| compound | symmetry | method | V/N [A^3/atom] | measured |
|---|---|---|---|---|
| fluorite-type strontium dichloride | Fm-3m | optB88-vdW | 28.5 | volume 28.30 Å³/atom (diffraction) |